Experiment gives YRh (Pm-3m) a formation enthalpy of -152 kJ/mol. r2SCAN+rVV10 gives B2 YRh [No. 221] a formation energy of -0.86 eV/atom.
r²SCAN gives CaNi3Cu2 [P6/mmm] a formation energy of -0.09 eV/atom.
r²SCAN gives ordered Ba$_{0.5}$Sr$_{0.5}$O$_{2}$ [No. 12] a formation energy of -2.06 eV/atom.
r2SCAN+rVV10 predicts that CuHgSeCl [No. 55] has a formation energy of -0.48 eV/atom.
r²SCAN gives FeCo4Al3 [P4/mmm] a formation energy of -0.45 eV/atom.
PBEsol predicts that Y$_{4}$BS$_{3}$ [No. 65] has a formation energy of -1.73 eV/atom.
r²SCAN predicts that Y3GeS2 [P-3m1] has a formation energy of -1.88 eV/atom.
r²SCAN predicts that CsHgTl$_{4}$ [No. 51] has a formation energy of -0.11 eV/atom.
r2SCAN+rVV10 gives Ta$_{6}$Nb$_{5}$ [No. 12] a formation energy of 0.00 eV/atom.
r²SCAN gives Cu5Ge [P-62m] a formation energy of 0.01 eV/atom.
r²SCAN predicts that K₃TbF₆ [#14] has a formation energy of -3.58 eV/atom.
r²SCAN predicts that Zr$_{4}$Ir$_{2}$N [No. 227] has a formation energy of -1.20 eV/atom.
r2SCAN+rVV10 predicts that CaNiIn$_{4}$ [No. 63] has a formation energy of -0.39 eV/atom.
r²SCAN gives Hf$_{8}$C$_{4}$N$_{3}$ [No. 12] a formation energy of -1.44 eV/atom.
r²SCAN gives Cu$_{3}$FeS$_{4}$ [No. 121] a formation energy of -0.41 eV/atom.
Experiment gives NiBi (P63/mmc) a formation enthalpy of -7.8 kJ/mol. r²SCAN gives NiAs-type NiBi [P63/mmc] a formation energy of 0.02 eV/atom.